DFT results

r²SCAN predicts that Ca6Ge2LiNiO12 (space group R32) has a mean atomic volume of 12 Å3/atom.

r2SCAN+rVV10 gives BiGaMg (space group P3m1) a mean atomic volume of 25 Å3/atom.

r²SCAN gives GaO4P (space group Cmcm) (non-spin-polarized) a mean atomic volume of 11 Å3/atom. As measured, GaO4P (P3121) has a volume of 12.74 Å³/atom (293 K, diffraction).

r2SCAN+rVV10 gives Pb2S (space group Pmma) a mean atomic volume of 28 Å3/atom.

r2SCAN+rVV10 predicts that Be2SeTe (space group I-42d) has a mean atomic volume of 20 Å3/atom.

r²SCAN gives CsLiSi2 (space group Fd-3m) a mean atomic volume of 30 Å3/atom.

r2SCAN+rVV10 gives Br8PmTa (space group P-1) a mean atomic volume of 32 Å3/atom.

r²SCAN gives Ag2Se (space group Cmcm) (non-spin-polarized) a mean atomic volume of 23 Å3/atom. Experiment gives Ag2Se (P212121) a volume of 19.86 Å³/atom (290 K, diffraction).

r²SCAN predicts that AlBaNiSi2 (space group P-3m1) has a mean atomic volume of 20 Å3/atom.

r²SCAN gives Ge2O6Ru (space group Pbcn) a mean atomic volume of 10 Å3/atom.

r2SCAN+rVV10 gives Ag3Bi3GaSc (space group Pm) a mean atomic volume of 24 Å3/atom.

r2SCAN+U predicts that Cu3NiO5 (space group P-1) has a mean atomic volume of 10 Å3/atom.

r2SCAN+U+rVV10 predicts that Nb2O6Ti (space group P4_2/mnm) has a mean atomic volume of 12 Å3/atom.

r2SCAN+rVV10 predicts that Mo5N6 (space group P6_322) has a mean atomic volume of 10 Å3/atom.

r²SCAN predicts that O2Zr (space group C2/m) has a mean atomic volume of 15 Å3/atom. Experiment gives O2Zr (P21/c) a volume of 11.70 Å³/atom (diffraction).

r²SCAN gives BaSr6Ga4HfTa4O24 (space group R3) a mean atomic volume of 13 Å3/atom.

r²SCAN gives Cr2N3V3 (space group I4/mmm) a mean atomic volume of 10 Å3/atom.

r2SCAN+rVV10 gives GaN4SbZn2 (space group I-4m2) a mean atomic volume of 10 Å3/atom.

r²SCAN gives Co2NiZnGa2 (space group P-3m1) a mean atomic volume of 12 Å3/atom.

r²SCAN gives Cu2Eu3Se4 (space group C2/m) a mean atomic volume of 25 Å3/atom.

r²SCAN predicts that N3NiTi2V2 (space group P3) has a mean atomic volume of 10 Å3/atom.

r2SCAN+rVV10 predicts that O4SiSn (space group Pnma) has a mean atomic volume of 12 Å3/atom.

r2SCAN+rVV10 gives CO4Si (space group I-4m2) a mean atomic volume of 12 Å3/atom.

r2SCAN+rVV10 gives CoGaTaS5 (space group P-3m1) a mean atomic volume of 18 Å3/atom.

r²SCAN gives AgBi3CaRhTi (space group Pmm2) a mean atomic volume of 24 Å3/atom.

r2SCAN+rVV10 predicts that Se3Si2 (space group P1) has a mean atomic volume of 28 Å3/atom.

r2SCAN+rVV10 gives C2HfO6 (space group P-1) a mean atomic volume of 11 Å3/atom.

r2SCAN+rVV10 gives MoSe6V2 (space group Cmcm) a mean atomic volume of 21 Å3/atom.

r2SCAN+rVV10 gives NbRuS4 (space group C2/m) a mean atomic volume of 19 Å3/atom.

r²SCAN gives C3CaZr5 (space group P-1) a mean atomic volume of 20 Å3/atom.

r²SCAN gives Al31C6 (space group R-3) (non-spin-polarized) a mean atomic volume of 14 Å3/atom.

r2SCAN+rVV10 gives MgCd2As2 (space group P-3m1) a mean atomic volume of 22 Å3/atom.